1. intermetallic Ca₂LaAg₂In₇ (No. 166): HSE06 calculated band gap 0.00 eV
2. C₈H₂₆Al₂N₄ (No. 2), at 4.5 GPa: r2SCAN+D3(BJ) volume 6.6 Å³ per atom
3. CsKH2I4 (I422): WC mean electron effective mass 0.32 electron masses
4. B₆PAs₃Sb₂ (No. 156): GAM lowest optical phonon at the zone centre (negative if imaginary) 75.50 cm⁻¹
5. intermetallic LaPd₄Al₃ (No. 12), +2% (0001) biaxial strain: r²SCAN volume 18.1 Å³ per atom
6. PbZn₃S₂Se₂ (No. 25): LDA volume 23.2 Å³ per atom
7. Zn₃CdHgSeTe₄ (No. 6), ε_[010] = +3%, uniaxial: r²SCAN volume 30.3 Å³ per atom
8. intermetallic CoNi₃ (No. 59): SevenNet-l3i5 (machine-learned potential) (remark: without LO-TO splitting) highest zone-center phonon frequency 322 cm⁻¹
9. beta-Mn-type Mo₃Al₂C, +3% (110) biaxial strain: r²SCAN calculated band gap 0.00 eV [measured: unstrained Mo3Al2C (P4132): band gap 0 eV (a metal, no gap)]
10. CsHS (No. 11), same cell size and shape as CsHSe: vdW-DF2 hole mass (harmonic mean over directions) 1.262 m_e
11. USSe (No. 62), ε_[100] = +1.5%, uniaxial: rVV10 volume 22.9 Å³ per atom
12. Li (No. 139): HSE06 density of states within about 0.4 eV of the Fermi level 0.401 states/eV per atom
13. rhenium silicide Re₃Si (No. 225): HISS calculated band gap 0.00 eV
14. MgCdS2 (Amm2): HSE06 bulk modulus 30 GPa
15. intermetallic CrCu₃ (No. 59), +2% (001) biaxial strain: PBEsol net magnetic moment 0.00 μB per atom
16. Cs₅CoSeO₂ (No. 123): MACE-MPA-0 (machine-learned potential) lowest optical phonon at the zone centre (negative if imaginary) 14.90 cm⁻¹